We ran r²SCAN on AsBaPd2Sn [I4/mmm, #139] and found that its r2SCAN electron-phonon resistivity at room temperature in the lowest-resistivity direction is 19.17 μΩ-cm.
When Cd3O2S [Cc, #9] is calculated with r²SCAN, the average volume per atom is 18.8 Å3/atom.
We ran isotropic Eliashberg theory in r2SCAN on C2NZr6 [P42/mnm, #136] and found that its superconducting transition temperature from isotropic Eliashberg theory is 0.9 K.
We ran r²SCAN on B4Co5Mg2(1 3 0) [Pbam, #55] and found that its E_vac − E_F is 4.44 eV.
We ran r2SCAN+rVV10 on Cd2HgTe3 [Cc, #9] and found that its volumetric mass density is 6.46 g/cm³, its energy relative to competing phases is 4 meV/atom and its cohesive energy per atom is 2.21 eV atom⁻¹.
We ran r²SCAN on As2Cu4Sr [R-3m, #166] and found that its current spin polarization (I_maj − I_min)/(I_maj + I_min) is 0.00 %, its minimum directional plasma frequency is 2.58 eV, its free-carrier plasma frequency along the direction where it is highest is 2.88 eV, its resistivity–mean free path product is 35.0 10⁻¹⁶ Ω m², its ρλ along the best axis is 32.8 10⁻¹⁶ Ω m² and its product of bulk resistivity and mean free path along the least favourable axis is 40.5 10⁻¹⁶ Ω m².
We ran HSE06 on Ba3NSn [P63/mmc, #194] (remark: the magnetic order is undecided) and found that its net magnetic moment μ is 0.18 μB per atom.
When double perovskite Ba2O6ReY is calculated with r²SCAN, the average volume per atom is 14.7 Å3/atom. Measurements on Ba2O6ReY (P21/c) find a volume of 14.68 Å³/atom (diffraction).
We ran r2SCAN+rVV10 on Hf3O8Sn(1 1 1) [P1, #1] and found that its γ_surf is 1.70 J m⁻².
When AsMnO4 [P21/c, #14] is calculated with r²SCAN, the net magnetic moment μ is 0.00 μB per atom.
We ran r²SCAN on IrTeY4(2 0 1) [Pnma, #62] and found that its γ_surf is 0.87 J m⁻².
When BrCl4InSn2 [I4/mcm, #140] is calculated with r²SCAN, the average volume per atom is 30.1 Å3/atom.
When CMgN2 [R-3m, #166] is calculated with DD-r2SCANH, the calculated E_gap is 6.64 eV.
When Cu2In2S3Te [C2, #5] is calculated with r²SCAN, the electronic contribution to the dielectric constant from r2SCAN is 10.13.
We ran HSE06 on Hg3BeS4 [I-42m] and found that its calculated E_gap is 1.38 eV.
We ran r²SCAN on the (3-2-12) surface of MnFe8 [R-3] and found that its γ_surf is 2.47 J m⁻².
We ran r2SCAN+U on Li4MnO6Pb [C2, #5] (remark: without scattering by spins) and found that its lattice thermal conductivity along the a axis at room temperature from the Boltzmann transport equation with r2SCAN+U is 2.81 W/(m·K), its b-axis lattice thermal conductivity κ_l at room temperature from Boltzmann transport theory at the r²SCAN+U level is 2.37 W/(m·K), its phonon thermal conductivity in the c direction at room temperature from the BTE with r2SCAN+U force constants is 2.64 W/(m·K), its largest eigenvalue of κ_lat (r2SCAN+U, phonon BTE, T = 300 K) is 3.02 W/(m·K) and its average κ_L at room temperature without isotope scattering (r2SCAN+U, phonon BTE) is 2.52 W/(m·K).
We ran phonons alone in r2SCAN, at 300 K on Ge3Ti5 [P63/mcm, #193] and found that its r2SCAN electron mean free path at room temperature, including any spin-orbit correction is 4.4 nm and its phonon-limited electrical resistivity at room temperature (r2SCAN, including any spin-orbit correction) is 56.16 μΩ-cm.
We ran r²SCAN on GeInNi2 [P21/m, #11] and found that its average volume per atom is 15.2 Å3/atom.
When Cu3Zn [P-6m2, #187] is calculated with r²SCAN, the net magnetic moment μ is 0.00 μB per atom.
We ran r2SCAN+U on Bi2MnO6Sc [C2/c, #15] and found that its formation energy is -2.15 eV atom⁻¹.
When SnS [Pnma] is calculated with Boltzmann equation in r2SCAN+rVV10, the off-diagonal share of the lattice thermal conductivity at room temperature from r2SCAN Boltzmann transport is 4.53 %, the lattice thermal conductivity anisotropy ratio κ_max/κ_min at room temperature (BTE, r2SCAN) is 2.92, the lattice thermal conductivity along the least conductive direction at room temperature (dispersion-corrected r2SCAN) is 1.433 W/(m·K), the mean fractional phonon linewidth ⟨Γ/ω⟩ at room temperature from vdW-corrected r²SCAN is 2.2 % and the BTE-calculated mean phonon thermal conductivity κ_ph at room temperature using the r²SCAN functional is 2.47 W/(m·K). When it is measured, the thermal conductivity is 2.42 W/(m K) (single crystal, 300 K, light flash and DSC).
We ran r2SCAN+rVV10 on the (130) surface of Bi3SbTe2 [C2/c] and found that its γ_surf is 0.36 J m⁻².
We ran r2SCAN+rVV10 on MnS4Ta2 [P-3m1, #164] and found that its net magnetic moment μ is 0.00 μB per atom.
We ran r²SCAN on BHf4N3 [R-3m, #166] and found that its average volume per atom is 12.2 Å3/atom.
When AgNbZr [P4/nmm, #129] is calculated with r²SCAN, the bulk modulus K is 130 GPa.
When TiNb3N4 [Pm-3m] is calculated with r²SCAN, the bulk modulus K is 318 GPa.
We ran r2SCAN+U on MoO5Y2 [Pnma, #62] and found that its volumetric mass density is 6.46 g/cm³ and its energy relative to competing phases is 33 meV/atom.
We ran r2SCAN+rVV10 on S4SiTl4 [Cc, #9] and found that its average volume per atom is 26.9 Å3/atom.
We ran r²SCAN on CNbTi2(1 0 1) [C2/m, #12] and found that its E_vac − E_F is 3.60 eV.
We ran GGA-PBEsol on Ba2NdSbO6 [R-3] and found that its ΔE(f → empty bands) in the Hubbard-I limit is 6.5 eV.
When Hf5Si4(1 1 0) [P41212, #92] is calculated with r²SCAN, the γ_surf is 1.97 J m⁻².